BaCo2As2O8 (R-3)
functional: GGA-PBE
largest local magnetic moment (spin contribution): 2.575 Bohr magnetons
experiment: ordered moment = 2.9 μB (single crystal, for Co, 4.2 K, helimagnetic, moments in (001) plane, neutron diffraction)

Ga2PAs (Cm), point defect V_{P}^{0}, under -0.75% of biaxial strain in the (11-20) plane ({110} on the underlying cubic axes), 36-atom cell
functional: r2SCANh
largest local magnetic moment (spin contribution): 0.091 Bohr magnetons

InAlPSb (R3m), point defect V_{In}^{0}, 28-atom cell
functional: B3LYP
largest local magnetic moment (spin contribution): 0.325 Bohr magnetons

Na4MnNiCl8 (P2/m)
functional: r²SCAN
largest local magnetic moment (spin contribution): 4.441 Bohr magnetons

Li2VO3 (Cc), (010) surface, 8.5 Å film
functional: r²SCAN
largest local magnetic moment (spin contribution): 1.407 Bohr magnetons

Ni4TiSiO8 (F-43m)
functional: GGA-PBE
largest local magnetic moment (spin contribution): 1.560 Bohr magnetons

YIn2GaN4 (Cm), point defect V_{Ga}^{0}, 32-atom cell
functional: r²SCAN
largest local magnetic moment (spin contribution): 0.588 Bohr magnetons

LiH2N (C2), C substituting for N, 1 in 8
functional: GGA-PBEsol
remark: doubtful
largest local magnetic moment (spin contribution): 0.394 Bohr magnetons

Hf3SSe5 (P3m1), point defect V_{S}^{0}, 63-atom cell
functional: GGA-PBE
largest local magnetic moment (spin contribution): 0.000 Bohr magnetons

ScGaAl6N8 (C2/m), point defect V_{N}^{0} (next to 4 Al, 1 Ga and 1 Sc), 48-atom cell
functional: GGA-PBEsol
largest local magnetic moment (spin contribution): 0.320 Bohr magnetons

K4Mg3NiF12 (Im-3m)
functional: r2SCAN0
largest local magnetic moment (spin contribution): 1.824 Bohr magnetons

wurtzite AlN (P63mc), Ge substituting for Al, under -0.5% of biaxial strain in the (0001) plane, 1 in 18
functional: PBE+D3(BJ)
largest local magnetic moment (spin contribution): 0.203 Bohr magnetons

TaNbO5 (Pm), point defect Mo_{Ta}, 1 in 4
functional: GGA-PBE
remark: doubtful
largest local magnetic moment (spin contribution): 0.781 Bohr magnetons

Mo3VS8 (Imm2), Nb substituting for Mo (site 2 of 2), 1 in 6
functional: PBE+D3(BJ)
largest local magnetic moment (spin contribution): 0.189 Bohr magnetons

potassium chromium disulfide (KCrS2) (R-3m)
functional: DFT-LDA
largest local magnetic moment (spin contribution): 3.303 Bohr magnetons
experiment: ordered moment = 3.04 μB (powder, for Cr, neutron diffraction)

CrPSe4 (C2/m), two-dimensional structure, 1 layer
functional: DFT-LDA
largest local magnetic moment (spin contribution): 3.181 Bohr magnetons

gadolinium(III) oxide (Gd2O3) (R-3c), (0001) slab, 7.5 Å film
functional: GGA-PBEsol
largest local magnetic moment (spin contribution): 6.778 Bohr magnetons

spinel FeCr2S4 (Fd-3m)
functional: HSE03
largest local magnetic moment (spin contribution): 3.370 Bohr magnetons
experiment: ordered moment = 3.69 μB (for Fe, at 4 K, by neutron diffraction, on a powder)

CdMnBr3Cl, two-dimensional structure
functional: GGA-PBEsol
largest local magnetic moment (spin contribution): 4.411 Bohr magnetons
mixing energy relative to isostructural CdMnCl4 and CdMnBr4 sheets: 1.037 meV/atom

CrI2Cl, sheet
functional: WC
largest local magnetic moment (spin contribution): 2.781 Bohr magnetons

GeSi3O8 (Immm), point defect Bi_{Ge}, 1 in 4
functional: optB86b-vdW
largest local magnetic moment (spin contribution): 0.224 Bohr magnetons

MnPtS4 (P2/m), two-dimensional structure, 2 layers
functional: GGA-PBE
largest local magnetic moment (spin contribution): 2.903 Bohr magnetons

tetragonal europium titanium oxide
functional: r²SCAN
largest local magnetic moment (spin contribution): 6.412 Bohr magnetons

MgZnO2 (R-3m), point defect V_{Zn}^{0}, under -1.6% of biaxial strain in the (0001) plane ({111} on the underlying cubic axes), 28-atom cell
functional: LAK
largest local magnetic moment (spin contribution): 0.148 Bohr magnetons

MgFeF4 (Cmmm), (100) surface, 10.0 Å film
functional: r²SCAN
largest local magnetic moment (spin contribution): 3.437 Bohr magnetons

SiO2 (P6322), neutral O interstitial, 36-atom cell
functional: GGA-PBEsol
remark: doubtful
largest local magnetic moment (spin contribution): 1.842 Bohr magnetons

chromium(III) iodide (CrI3), two-dimensional structure
functional: WC
largest local magnetic moment (spin contribution): 2.994 Bohr magnetons

layered Li2MnO3
functional: BLYP
largest local magnetic moment (spin contribution): 2.329 Bohr magnetons
experiment: ordered moment = 2.345 μB (for Mn, 6 K, neutron powder diffraction)

NiN2O6 (Pa-3)
functional: LAK
largest local magnetic moment (spin contribution): 1.726 Bohr magnetons

MgO (Fm-3m), Bi substituting for Mg, 1 in 16
functional: mBJ
largest local magnetic moment (spin contribution): 0.308 Bohr magnetons

H4CoO2Cl2 (C2/m)
functional: r²SCAN
largest local magnetic moment (spin contribution): 2.664 Bohr magnetons
experiment: ordered moment = 3.3 μB (for Co, roughly, in a ferrimagnetic phase that a magnetic field induces, by neutron diffraction, on a single crystal)

TiVO4 (I-4m2)
functional: r²SCAN
largest local magnetic moment (spin contribution): 0.857 Bohr magnetons